{"compound": "WMo2S6", "space_group": "Cm", "system": "sheet, 2 layers", "method": "HSE06@PBE", "remark": "doubtful", "ionization potential [eV]": 5.58}
{"compound": "Al₂InGa₃Sb₆", "space_group": "Cm, no. 8", "system": "Sb(Ga)⁰ (site 2 of 2), vs. pure elements, 36 atoms/cell", "method": "MACE-MPA-0 (machine-learned potential)", "defect formation energy [eV]": 1.04}
{"compound": "ordered PbZr₀.₅Ti₀.₅O₃", "space_group": "P4mm, no. 99", "system": "V(O)⁰ (next to 1 Ti), 30 atoms/cell", "method": "hybrid DFT (HSE06)", "computed widest gap near the Fermi level [eV]": 1.754, "computed gap between filled and empty levels [eV]": 1.343}
{"compound": "SnPbSi4Ge6", "space_group": "C222", "method": "DFT (PBEsol)", "energy of formation [eV per atom]": 0.11}
{"compound": "ordered NiGe₀.₅Si₀.₅(001)", "space_group": "P2₁/m, no. 11", "system": "film 5.8 angstroms in thickness", "method": "DFT (PBE)", "surface energy [J/m²]": 1.30}
{"compound": "tetragonal lead titanium oxide", "space_group": "P4mm, no. 99", "system": "F(O) (2-fold site), 1 out of 18", "method": "DFT (PBE)", "lattice constant a [Å]": 3.873, "lattice constant c [Å]": 4.667, "mean distance from the doped site to its 2 nearest neighbours [Å]": 2.116, "change in volume per atom [%]": -0.442}
{"compound": "tetragonal SrZrO3", "space_group": "I4/mcm", "method": "HSE06@PBE", "computed band gap [eV]": 5.60}
{"compound": "Fe₃Sn(110)", "space_group": "Fm3̄m, no. 225", "system": "film 8.4 angstroms in thickness", "method": "DFT (PBEsol)", "density of states within about 0.2 eV of the Fermi level [states/eV per atom]": 0.921, "spin polarisation near the Fermi level [%]": -50.38, "largest spin moment on one atom [μB]": 2.582}
{"compound": "SrSnN2", "space_group": "P4/nmm", "method": "HSE03", "computed band gap [eV]": 1.30}
{"compound": "In₃P₂Sb(100)", "space_group": "I4̄m2, no. 119", "system": "film 6.5 angstroms in thickness", "method": "DFT (PBEsol)", "surface energy [J/m²]": 0.61}
{"compound": "Mg3As2", "space_group": "C2/m", "method": "hybrid DFT (HSE06)", "computed band gap [eV]": 1.50, "observed": "Mg3As2 (cubic, Ia-3): band gap = 2.6 eV"}
{"compound": "Ag₅NiSn₂", "space_group": "Pmm2, no. 25", "system": "Ge(Sn) (site 2 of 2), 25% Ge doping", "method": "DFT (PBE)", "density of states within about 0.4 eV of the Fermi level [states/eV per atom]": 0.317}
{"compound": "Ta₃Mo", "space_group": "Fm3̄m, no. 225", "method": "PET-MAD-S 1.6 (machine-learned potential)", "elastic Debye temperature [K]": 245.9}
{"compound": "BAs (boron arsenide)", "system": "Si(B) in a sheet, 1 out of 16", "method": "HSEsol", "net spin moment of the cell [μB]": 1, "largest spin moment on one atom [μB]": 0.169}
{"compound": "BaSrSi4", "space_group": "I-4m2", "method": "DFT (PBEsol)", "lattice constant a [Å]": 4.497, "lattice constant c [Å]": 13.92}
{"compound": "alpha-germanium monosulfide", "method": "PBE0@PBE", "computed smallest direct gap [eV]": 2.494, "observed": "smallest direct gap = 1.59 eV (single crystal, 295 K, photoreflectance)"}